Calculated properties

Calculations on trigonal ordered Ba0.5Ca0.5AgAs (P-3m1) with HSE06 yield an energy of formation of -0.89 eV per atom. With PBEsol, we obtain for orthorhombic FeCu2 (Fmmm) (remark: not the ground state) a volume of 11.2 Å³ per atom. With r2SCAN+SOC, we obtain for orthorhombic BaSrHfS4 (Cmmm) ((001) plane strained biaxially by -0.5%) a volume of 26.6 Å³ per atom. With PET-OMat-S (machine-learned potential), we obtain for hexagonal Al (P6/mmm) an elastic constant C11 of 86.47 GPa, an elastic constant C12 of 76.68 GPa, an elastic constant C13 of 39.74 GPa, an elastic constant C33 of 109.9 GPa and an elastic constant C44 of -14.22 GPa. With AM05, we obtain for trigonal ordered Cs0.5Rb0.5HgSb0.5P0.5 (P-3m1) a volume of 34.4 Å³ per atom. Calculations on orthorhombic CrRhNi2 (F222) ((001) plane strained biaxially by -2.4%) with r2SCAN yield a reflectance at 589 nm of 65.23 %, a refractive index at 589 nm of 2.910, an extinction coefficient at 589 nm of 4.265, a refractive index at 193 nm of 0.900 and an extinction coefficient at 193 nm of 2.222. Calculations on orthorhombic Ti6MoCu (Pmmm) with EAM (force field) (remark: doubtful: it relaxed to a cell whose proportions differ from the given one's by over 8%) yield a shear modulus (Hill average) of 44.96 GPa, a Young's modulus (Hill average) of 120.3 GPa, a Poisson's ratio (Hill average) of 0.338, a longitudinal speed of sound in a polycrystal of 5.751 km/s, a transverse speed of sound in a polycrystal of 2.848 km/s and an elastic Debye temperature of 372.1 K. With rVV10, we obtain for orthorhombic C7H9N (Fdd2) (1.5 GPa) a volume of 8.1 Å³ per atom. Measurements on C7H9N (Fdd2) at ambient pressure find a volume of 9.48 Å³/atom (120 K, diffraction). With MACE-MPA-0 (machine-learned potential), we obtain for tetragonal Ta3B2 (P4/mbm) (uniaxial strain ∥ [100]: +1%) an energy relative to the unstrained cell of 1.761 meV/atom and a uniaxial stress, positive in tension of 4.420 GPa. Calculations on monoclinic CdMnTe2 (Cm) ((001) plane strained biaxially by -1%) with r2SCAN (remark: doubtful) yield a mean electron mass of 0.90 electron masses. With HISS, we obtain for orthorhombic TaNb2Cr2N5 (Imm2) (5 GPa) a calculated band gap of 0.00 eV. Calculations on monoclinic RbSbF4 (C2) (in the CsSbF4 lattice) with PBEsol yield a mean electron mass of 1.56 electron masses. Calculations on triclinic As2SO2 (P1) (P1 chemical order, 44% hetero-pairs) with HSE06+D3 yield a calculated band gap of 3.72 eV. With LDA, we obtain for rhombohedral Pb4Sn3Se2Te5 (R3m) (remark: doubtful: it includes the strain energy of another functional's geometry) an energy of formation of -0.40 eV per atom. With PBEsol, we obtain for rhombohedral YWN3 (R3c) an elastic constant C33 of 229.8 GPa, an elastic constant C44 of 37.52 GPa, a Poisson's ratio (Hill average) of 0.382, a longitudinal speed of sound in a polycrystal of 5.545 km/s, a transverse speed of sound in a polycrystal of 2.427 km/s and an elastic Debye temperature of 356.4 K. With WC, we obtain for tetragonal MnPt6In (P4/mmm) (shear strain of +1.8% between the [110] and [001] directions) a net moment of 0.51 μB per atom. With r2SCAN, we obtain for monoclinic IrZrTe4 (P2/m) (remark: doubtful: it includes the strain energy of another functional's geometry) an energy of formation of -0.59 eV per atom. Calculations on Zr2FeGaC (P4/mmm) with HISS (remark: not the ground state) yield a volume of 16.0 Å³ per atom. Calculations on Mg2TiAl (P4/mmm) with PBEsol yield a volume of 18.1 Å³ per atom. With r2SCAN, we obtain for Mg3Pd3P4 (P-43m) (on the lattice of Mg3Cu3P4) a mean distance to the nearest neighbour of 2.405 Å and a mean distance from the Pd site to its 4 nearest neighbours of 2.331 Å. Calculations on rhombohedral SrI2 (R-3m) with LDA yield a volume of 41.2 Å³ per atom. As measured, SrI2 (Pbca) has a volume of 41.18 Å³/atom (diffraction). With PBEsol, we obtain for hexagonal FeCo4Pd (P6/mmm) an energy of formation of 0.08 eV per atom. Calculations on Na5H4F (R-3m) (+0.5% biaxial strain in the (0001) plane) with HSE06 yield a calculated smallest direct gap of 5.396 eV, an energy relative to the unstrained cell of 0.100 meV/atom and a mean in-plane stress, positive in tension of 0.317 GPa. Calculations on orthorhombic Ba5ZnCd5 (Amm2) ((001) plane strained biaxially by -1%) with SevenNet-0 (machine-learned potential) yield an energy relative to the unstrained cell of 0.342 meV/atom and a mean in-plane stress, positive in tension of -0.163 GPa.